DFT results

rhombohedral Ni3Si(BO3)2(CO3)2 [R-3]; r2SCAN meta-GGA; volumetric mass density: 4.33 g/cc; energy above the convex hull of competing phases: 31 meV atom⁻¹; cohesive energy: 5.90 eV/atom
Heusler Pd2ZrAl [Fm-3m]; r2SCAN meta-GGA; cell volume per atom: 17 Å³ per atom
TiCrH4 [I41/amd]; r2SCAN meta-GGA; total magnetic moment per atom: 0.0 μ_B/atom
ThCl2F2 [C2/m]; r2SCAN meta-GGA; cell volume per atom: 21 Å³ per atom
triclinic Bi2Si2O7 [P-1], non-spin-polarized; DFT (PBE); cell volume per atom: 14 Å³ per atom
BaZnGe [P4/nmm]; r2SCAN meta-GGA; E_form: -0.5 eV/atom
tetragonal Cu2Co3Se4 [P-4m2]; r2SCAN meta-GGA; maximum local magnetic moment: 2.26 Bohr magnetons; magnetization: 0.00 T; energetic preference for ferromagnetism over the lowest-lying alternative ordering: -153 meV per magnetic atom
cubic GeI4 (germanium tetraiodide) [I-43m]; rev-vdW-DF2; volumetric mass density: 3.93 g/cc; energy above the convex hull of competing phases: 48 meV atom⁻¹; vs expt.: GeI4 (Pa-3): density 4.32 g/cm³ (288 to 298 K)
tetragonal ReAlSi [P4/nmm]; HSE06 hybrid DFT; theoretical bandgap: 1.0 eV
Fe3B [Cmcm]; DFT (PBE); cell volume per atom: 10 Å³ per atom
Cr2OsO6 [P42/mnm]; r²SCAN+U; cell volume per atom: 10 Å³ per atom
rhombohedral Ti2CuBe3 [R-3m]; r2SCAN meta-GGA; maximum local magnetic moment: 0.86 Bohr magnetons; magnetization: 0.39 T; absolute spin polarisation at the Fermi level: 7 %; energetic preference for ferromagnetism over the lowest-lying alternative ordering: 70 meV per magnetic atom; vs expt.: TiBe1.5Cu0.5 (alloy, Fd-3m): saturation moment per atom 0.08 μB (from spontaneous magnetization)
orthorhombic MnO (manganese(II) oxide) [Pbca]; r²SCAN+U; cell volume per atom: 14 Å³ per atom; vs expt.: MnO (Fm-3m): volume 10.97 Å³/atom (diffraction)
hexagonal CaRu3B2 [P6/mmm]; r2SCAN meta-GGA (remark: the magnetic order is undecided); maximum local magnetic moment: 0.45 Bohr magnetons; magnetization: 0.24 T; absolute spin polarisation at the Fermi level: 48 %; energetic preference for ferromagnetism over the lowest-lying alternative ordering: 3 meV per magnetic atom
tetragonal LiFeCr2O8 [P-4]; r²SCAN+U; volumetric mass density: 2.05 g/cc
BaTeO3 [P21/m]; r2SCAN meta-GGA; E_form: -2.1 eV/atom
orthorhombic ZrSnSeS2 [Pnma]; r²SCAN+rVV10; total magnetic moment per atom: 0.0 μ_B/atom
MnPdHg8 [I4mm]; r2SCAN meta-GGA; maximum local magnetic moment: 4.22 Bohr magnetons; magnetization: 0.00 T; absolute spin polarisation at the Fermi level: 0.0 %; energetic preference for ferromagnetism over the lowest-lying alternative ordering: -74 meV per magnetic atom
monoclinic KIn4S5 [C2/m]; r2SCAN meta-GGA; total magnetic moment per atom: 0.0 μ_B/atom
orthorhombic Na2MgSn [Cmcm]; DFT (PBE); cell volume per atom: 30 Å³ per atom; vs expt.: Na2MgSn (P63/mmc): volume 27.85 Å³/atom (293 K, diffraction)
CsK3F4 [R-3m]; HSE06 hybrid DFT; theoretical direct band gap: 7.84 eV; volumetric mass density: 3.17 g/cc; energy above the convex hull of competing phases: 17 meV atom⁻¹
orthorhombic BaAuTeF [Cmce]; r²SCAN+rVV10; total magnetic moment per atom: 0.0 μ_B/atom
GdZnBr5 [I-4]; r2SCAN meta-GGA; volumetric mass density: 4.62 g/cc; cohesive energy: 3.35 eV/atom
hexagonal LaPt4Si [P6/mmm]; r2SCAN meta-GGA; total magnetic moment per atom: 0.0 μ_B/atom
triclinic K3Fe2Ge2S8 [P-1]; r2SCAN meta-GGA; cell volume per atom: 25 Å³ per atom
cubic Sc4Pt7Al6 [Im-3m]; DFT (PBE); volumetric mass density: 9.98 g/cc; energy above the convex hull of competing phases: -14 meV atom⁻¹; cohesive energy: 5.59 eV/atom; DOS at EF: 0.43 per eV per atom
tetragonal BeGa2SnAs4 [I-4]; HSE06 hybrid DFT; theoretical bandgap: 1.3 eV
monoclinic Lu(OH)3 (lutetium hydroxide) [Cc]; r²SCAN+D4; cell volume per atom: 9 Å³ per atom
LiCuGaSe3 [Cc]; r2SCAN meta-GGA; volumetric mass density: 4.70 g/cc; cohesive energy: 3.34 eV/atom; DOS at EF: 0.65 per eV per atom
tetragonal CsNaSe [P4/nmm]; HSE06 hybrid DFT; cell volume per atom: 34 Å³ per atom; vs expt.: volume 33.56 Å³/atom (diffraction)
Rb2Mn2Co2H13 [Imm2]; r2SCAN meta-GGA; total magnetic moment per atom: 0.5 μ_B/atom
monoclinic RbTlW2O8 [C2/c]; r²SCANh; theoretical direct band gap: 3.39 eV; theoretical band gap including spin-orbit coupling: 3.30 eV; volumetric mass density: 8.16 g/cc; energy above the convex hull of competing phases: -3 meV atom⁻¹